[DFT-r2SCAN] Fe3Co4Sn (space group P4/mmm): largest atomic moment = 3.16 μB, magnetisation = 1.86 T, size of the spin polarisation at Fermi level = 20 %, lead of parallel spins over the best other order = 187 meV per magnetic atom
[r2SCAN+U] GeVO4 (space group Cmmm): formation energy = -2.19 eV/atom
[r2SCAN+rVV10] MgCoSb6 (space group C2/c): density = 6.68 g/cm³, energy above competing phases = 88 meV/atom, cohesive energy = 3.04 eV/atom, states at Fermi level = 0.40 per eV per atom
[DFT-r2SCAN] Ba3B16O8 (space group C2): shear modulus = 115 GPa, Young's modulus = 274 GPa
[r2SCAN+rVV10] ScTaS4 (space group P2_1/c), nonmagnetic calculation: calculated band gap = 0.72 eV
[DFT-r2SCAN] ZrNb3Fe8 (space group P-4m2): bulk modulus = 164 GPa
[DFT-r2SCAN] lithium hydride (space group F-43m), (2 1 0)-oriented surface: surface energy = 0.66 J/m2
[r2SCAN+U] BaFe2TiO6 (space group C2/m): formation energy = -2.50 eV/atom
[r2SCAN+rVV10] NaCl-type stannous telluride, (1 0 0)-oriented surface: surface energy = 0.35 J/m2
[DFT-r2SCAN] Ti2SiN4 (space group Pmma): volume = 10.0 Å³/atom
[DFT-r2SCAN] chromium(III) nitride (space group P-6m2): volume = 8.5 Å³/atom [lab value: CrN (Fm-3m): volume = 8.92 Å³/atom (diffraction)]
[DFT-r2SCAN] Ti7Mn8Sn5 (space group I4/m), (1 3 0)-oriented surface: work function = 3.87 eV